{"formula": "ZrSnO4", "sg": "I-4m2", "case": "+2.4% biaxial strain in the (001) plane", "xc": "TM", "atomic volume [Å3/atom]": 14.5}
{"formula": "F2H4P2Sn", "sg": "C2/m", "case": "-1% biaxial strain in the (001) plane", "xc": "rVV10", "atomic volume [Å3/atom]": 14.5}
{"formula": "Ir4Ni", "sg": "R-3m", "case": "-2% biaxial strain in the (0001) plane", "xc": "PET-OMat-S (machine-learned potential)", "atomic volume [Å3/atom]": 13.5}
{"formula": "beta-tungsten", "case": "-1.2% biaxial strain in the (110) plane", "xc": "EAM (force field)", "atomic volume [Å3/atom]": 15.0, "experiment": "unstrained W (Pm-3n): volume 16.42 Å³/atom (diffraction)"}
{"formula": "CdZnTe2", "sg": "R3m", "xc": "SG4", "atomic volume [Å3/atom]": 31.0}
{"formula": "BaRhSi2", "sg": "R-3m", "xc": "r2SCAN", "atomic volume [Å3/atom]": 21.8}
{"formula": "AgTi", "sg": "P4/mmm", "xc": "PET-OMAD-S (machine-learned potential)", "atomic volume [Å3/atom]": 16.2, "experiment": "volume 17.17 Å³/atom (diffraction)"}
{"formula": "cubic cadmium fluoride", "xc": "rSCAN", "atomic volume [Å3/atom]": 13.1, "experiment": "volume 13.03 Å³/atom (diffraction)"}
{"formula": "GeHgIn2Sr", "sg": "I4mm", "case": "-2.4% biaxial strain in the (110) plane", "xc": "PET-MAD-S 1.6 (machine-learned potential)", "atomic volume [Å3/atom]": 25.7}
{"formula": "Al5AsP4", "sg": "I-4", "case": "at 0.5 GPa", "xc": "PET-OMat-S (machine-learned potential)", "atomic volume [Å3/atom]": 21.2}
{"formula": "Pb3SiGe4", "sg": "R3m", "xc": "r2SCAN+SOC", "atomic volume [Å3/atom]": 28.3}
{"formula": "Nb2Si", "sg": "I4/mcm", "xc": "r2SCAN+SOC", "atomic volume [Å3/atom]": 16.3}
{"formula": "Al3Cr", "sg": "I4/mmm", "xc": "PBEsol", "remark": "not the ground state", "atomic volume [Å3/atom]": 14.0}
{"formula": "MgSeTe4Zn4", "sg": "R3m", "xc": "PET-OMat-S (machine-learned potential)", "atomic volume [Å3/atom]": 29.3}
{"formula": "GaMgPdRh", "sg": "F-43m", "xc": "LDA", "atomic volume [Å3/atom]": 13.8}
{"formula": "HfV2Ga4", "sg": "I4/mmm", "xc": "PET-OMAD-S (machine-learned potential)", "atomic volume [Å3/atom]": 14.9}